Simulation summary

PBEsol run on HgAgPS₄ in I-4 finished: formation energy = -0.23 eV atom⁻¹
r2SCAN+D3(BJ) run on Re₃TaS₄Te₄ in Pm finished: formation energy = -0.39 eV atom⁻¹
SevenNet-l3i5 (machine-learned potential) run on PuH₃ (plutonium trihydride) in P6₃/mmc finished: formation energy = -0.41 eV atom⁻¹ [experiment: PuH3 (phase not stated): formation enthalpy -33 kcal/mol (298 K)]
PBEsol+D3(BJ) run on Li₂GeSe₃ in Cm (remark: doubtful: it includes the strain energy of another functional's geometry) finished: formation energy = -0.62 eV atom⁻¹
RPA@r2SCAN run on Rh₅Hf in Cmmm finished: formation energy = -0.46 eV atom⁻¹
WC run on Ta₂Mg₂O₇ in C2/m (remark: doubtful: it includes the strain energy of another functional's geometry) finished: formation energy = -2.82 eV atom⁻¹
SevenNet-0 (machine-learned potential) run on GaEuGe in P6₃/mmc finished: formation energy = -0.63 eV atom⁻¹
PBEsol run on CuAuZr₄ in I422 finished: formation energy = -0.27 eV atom⁻¹
r2SCAN+rVV10 run on CdSnSSe in P63mc finished: formation energy = -0.38 eV atom⁻¹
LAK run on CuCo₃W₂ in R-3m (remark: doubtful: it includes the strain energy of another functional's geometry) finished: formation energy = 0.17 eV atom⁻¹
rev-vdW-DF2 run on InBaP in P6₃/mmc (remark: doubtful: it includes the strain energy of another functional's geometry) finished: formation energy = -0.56 eV atom⁻¹
PET-OMat-S (machine-learned potential) run on ordered Ga₁.₅Al₀.₅NP in Pm finished: formation energy = -0.41 eV atom⁻¹
PBEsol run on PdZr in P4/nmm finished: formation energy = -0.61 eV atom⁻¹ [experiment: PdZr (Cm): formation enthalpy -122.6 kJ/mol (high-temperature mixing calorimetry at 1400 K)]
RPA@r2SCAN run on BiHf₂As in R-3m finished: formation energy = -0.56 eV atom⁻¹
r2SCAN-L run on HgAg₃Se₂ in R32 (remark: doubtful: it includes the strain energy of another functional's geometry) finished: formation energy = -0.02 eV atom⁻¹
PET-OMat-S (machine-learned potential) run on Pt5NiGe3 in Amm2 finished: formation energy = -0.36 eV atom⁻¹
rev-vdW-DF2 run on Al₂Se₅ in C2/m (remark: doubtful: it includes the strain energy of another functional's geometry) finished: formation energy = -0.61 eV atom⁻¹
r2SCAN run on ordered Hg₀.₂Mg₀.₈S in I-4 finished: formation energy = -1.36 eV atom⁻¹
LDA run on Pt₂YP₂ in P4/nmm finished: formation energy = -1.02 eV atom⁻¹
PBEsol run on ordered MnAl₀.₅Ga₀.₅ in P4/mmm finished: formation energy = -0.21 eV atom⁻¹
SevenNet-0 (machine-learned potential) run on Rb₂UO₄ (rubidium uranate) in I4/mmm finished: formation energy = -2.70 eV atom⁻¹ [experiment: formation enthalpy -1923 kJ/mol (298.15 K, solution calorimetry)]
r2SCAN run on SnAlV₆ in Pm-3 finished: formation energy = -0.14 eV atom⁻¹
RPA@PBEsol run on RhTa in P4/mmm (remark: doubtful: it includes the strain energy of another functional's geometry) finished: formation energy = -0.49 eV atom⁻¹
PBEsol run on Ba2Pt2Pd2Sb3 in I-4m2 finished: formation energy = -0.74 eV atom⁻¹
MS-PBEl run on Pb₃CdSe₄ in I-42m finished: formation energy = -0.36 eV atom⁻¹
PBEsol run on Rb4SnPb3Br12 in I4/m finished: formation energy = -1.36 eV atom⁻¹
BEEF-vdW run on TiBi2AlO6 in R3 finished: formation energy = -2.08 eV atom⁻¹
OFR2 run on Sr2Ni4Si3 in I-4m2 (remark: doubtful: it includes the strain energy of another functional's geometry) finished: formation energy = -0.34 eV atom⁻¹
LDA run on Hf4WSe6Te4 in P3m1 (remark: doubtful: it includes the strain energy of another functional's geometry) finished: formation energy = -0.88 eV atom⁻¹
r2SCAN+rVV10 run on Co3GaC in Pm-3m finished: formation energy = 0.01 eV atom⁻¹
rMS-RPBEl run on PbSb₂O₆ (lead metaantimonate) in P-31m (remark: doubtful: it includes the strain energy of another functional's geometry) finished: formation energy = -1.27 eV atom⁻¹
rev-vdW-DF2 run on B20 AlPt in P2₁3 (remark: doubtful: it includes the strain energy of another functional's geometry) finished: formation energy = -1.02 eV atom⁻¹ [experiment: formation enthalpy -1.04 eV/atom (298 K)]